Zn2GeSe3 in P3m1, trigonal; LDA+SOC; hole mass (harmonic mean over directions) 0.461 m_e
tetragonal AuCsI3 in I4/mmm, tetragonal; r²SCAN; density 5.508 g/cm³; mean distance to the nearest neighbour 2.965 Å; lattice constant a 8.362 Å; lattice constant c 12.26 Å; mean distance from the I site to its first shell of neighbours 2.657 Å; vs measured: a = 8.285, c = 12.085 Å (tetragonal distorted perovskite, single crystal, 298 K, single-crystal X-ray diffraction)
PdFeMn in P3m1, trigonal; LDA; density of states within about 0.2 eV of the Fermi level 1.235 states/eV per atom; mean Fermi velocity 3.239 10⁵ m/s
MoTaS2Te2 in P3m1, trigonal; LDA (remark: doubtful: it includes the strain energy of another functional's geometry); energy of formation -0.6 eV/atom
ordered In0.5Al0.5P0.5As0.5 in P3m1, trigonal, +4.5% strain along the [11-20] axis, no transverse cell relaxation; GW (G₀W₀@PBE); theoretical band gap 0.8 eV
2H delafossite GaCuO2, -0.5% isotropic strain within the (0001) plane; PBE; volume 11 Å³/atom; vs measured: unstrained GaCuO2 (R-3m): volume 11.32 Å³/atom (diffraction)
VMo3Se4Te4 in Cm, monoclinic, ε_[100] = +0.5%, uniaxial; r²SCAN+rVV10; lattice constant a 27.77 Å; lattice constant b 3.433 Å; lattice constant c 5.956 Å; density 6.957 g/cm³; mean distance to the nearest neighbour 2.582 Å; shortest distance from Se to its first shell of neighbours 2.493 Å
TiZr2Pb3O9 in Amm2, orthorhombic; PBE0; theoretical smallest direct gap 4.753 eV